Computed values

- VNbO4 (space group I-4m2), -0.5% biaxial strain in the (100) plane: DFT-PBEsol unit-cell edge length c 9.587 angstrom, D_calc 4.838 g/cm3, mean NN distance 1.965 angstrom, shortest O–X distance (X in the first shell) 1.959 angstrom, maximum distance from O to its first-shell neighbors 2.021 angstrom, out-of-plane strain ε⊥ for the (100) orientation 0.479 %
- PbGe3O8 (space group #65): MACE-MPA-0 (machine-learned potential) B0 172 GPa
- PbGeCSi (space group #6): DFT-PBEsol mean atomic volume 21 Å³ per atom
- Cd3S2Se (space group Cm): DFT-r2SCAN mean atomic volume 27 Å³ per atom
- ordered Zn0.5Cd0.5Te (space group #156), uniaxially strained by -0.75% along [11-20]: optB88-vdW harmonic mean of the directional hole effective masses 0.197 mₑ
- Ti3InN (space group Pm-3m), +2.25% uniaxial strain along [110]: DFT-r2SCAN mean atomic volume 15 Å³ per atom
- IrAu3N (space group #221): SevenNet-0 (machine-learned potential) modulus of rigidity (Hill average) 2.53 GPa, Hill Young's modulus EH 7.55 GPa, elastic stiffness constant C11 209.5 GPa, elastic stiffness constant C12 190.8 GPa, elastic stiffness constant C44 0.59 GPa, Poisson's ratio (Hill) 0.494
- Zn4SnSiO8 (space group #82), biaxially strained by -0.5% in the (110) plane: DFT-PBEsol ΔE vs. the undeformed cell 0.360 meV per atom, average in-plane stress (tensile positive) -0.853 GPa
- cubic HfO2 (space group #225): DFT-PBE (remark: without LO-TO splitting) top zone-centre optical mode 571 cm-1; vs experimental value: HfO2 (P21/c): highest zone-centre phonon = 773 cm⁻¹ (Raman scattering)
- GaInPSb (space group #12): DFT (LDA) calculated energy band gap 0.0 eV
- InGa2N3 (space group #156), biaxially strained by -2% in the (0001) plane: PET-OMat-S (machine-learned potential) ΔE vs. the undeformed cell 10.16 meV per atom, average in-plane stress (tensile positive) -6.508 GPa
- Cu3Ni (space group #139), uniaxially strained by +1% along [100]: DFT-r2SCAN unit-cell edge length c 6.949 angstrom, D_calc 9.251 g/cm3, mean NN distance 2.490 angstrom, shortest Cu–X distance (X in the first shell) 2.490 angstrom, maximum distance from Cu to its first-shell neighbors 2.538 angstrom, average lateral strain -0.395 %
- vacancy-ordered double perovskite Rb2TiCl6 (space group Fm-3m): DFT-PBEsol D_calc 2.963 g/cm3, mean NN distance 2.595 angstrom, unit cell dimension a 9.889 angstrom, ⟨dNN⟩ (Rb site, 12-fold coordination) 3.499 angstrom; vs experimental value: density = 2.92 g/cm³ (298 K), a = 9.94 Å (K2PtCl6 type (J1_1))
- ordered Si1.5Ge0.5C (space group #156): PET-OMAD-S (machine-learned potential) mean atomic volume 13 Å³ per atom
- alpha-BeCl2, biaxially strained by +2% in the (100) plane: rVV10 lowest zone-center optical phonon frequency (negative if imaginary) 80.13 cm-1
- AlB2-type TaB2 (space group P6/mmm), -0.75% biaxial strain in the (0001) plane: DFT-PBEsol mean density of states in a window of roughly ±0.2 eV centred on EF 0.321 states/eV per atom, mean magnitude of the group velocity on the Fermi surface 8.998 10⁵ m/s, ΔE vs. the undeformed cell 1.804 meV per atom, average in-plane stress (tensile positive) -4.487 GPa
- W4Hf3Si5 (space group Cm), +0.75% biaxial strain in the (001) plane: DFT-PBE unit cell dimension a 10.72 angstrom, unit-cell parameter b 4.474 angstrom, unit-cell edge length c 8.481 angstrom, D_calc 11.53 g/cm3, mean NN distance 2.544 angstrom, shortest Hf–X distance (X in the first shell) 2.721 angstrom
- ScGa3Al2N6 (space group #8), uniaxially strained by +0.75% along [100]: DFT-PBE mean atomic volume 12 Å³ per atom
- CrS2 (space group #122): MACE-MPA-0 (machine-learned potential) (remark: doubtful: it includes the strain energy of another functional's geometry) energy per atom referenced to the R-3m structure 142.3 meV per atom
- Zn3S2Se (space group #119): DFT-r2SCAN mean atomic volume 21 Å³ per atom
- alpha-Zr (space group #194): DFT (LDA) mean density of states in a window of roughly ±0.2 eV centred on EF 1.066 states/eV per atom, mean magnitude of the group velocity on the Fermi surface 3.204 10⁵ m/s
- TiSiC2 (space group #156), biaxially strained by +2% in the (0001) plane: DFT-r2SCAN mean atomic volume 12 Å³ per atom
- TiSi3O8 (space group #160), +3.38% shear, axes [0001] and [1-100]: DFT-PBE (remark: doubtful) electron effective mass 4.28 mₑ
- CrB-type MoB, at 10 GPa: DFT-PBEsol mean density of states in a window of roughly ±0.2 eV centred on EF 0.436 states/eV per atom, mean magnitude of the group velocity on the Fermi surface 5.891 10⁵ m/s
- ScAl3O6 (space group #146): rigid-ion Morse (force field) elastic stiffness constant C44 100.2 GPa, Poisson's ratio (Hill) 0.305, aggregate compressional wave velocity VP 9.976 km/s, S-wave velocity of the polycrystalline material 5.288 km/s, Debye temperature (elastic) 839.3 K
- spinel Co2SiO4, spin-polarized, FM: SCAN net magnetization 0.9 μ_B/atom
- Na7CrP4 (space group #31): DFT-PBE enthalpy of formation -0.3 eV/atom
- Lu4PO4Cl (space group #12): SevenNet-0 (machine-learned potential) modulus of rigidity (Hill average) 36.10 GPa, Hill Young's modulus EH 92.11 GPa
- AlNbO4 (space group P-421m): DFT-PBEsol (remark: doubtful) harmonic mean of the directional hole effective masses 3.146 mₑ
- W3Co3GeSi2 (space group P-62m): SevenNet-0 (machine-learned potential) enthalpy of formation -0.3 eV/atom
- Na3B2Ta2NbO12 (space group #38): DFT-r2SCAN enthalpy of formation -2.8 eV/atom
- LiAgCl2 (space group #160): PET-OMat-S+D3(BJ) (machine-learned potential) lowest zone-center optical phonon frequency (negative if imaginary) 29.93 cm-1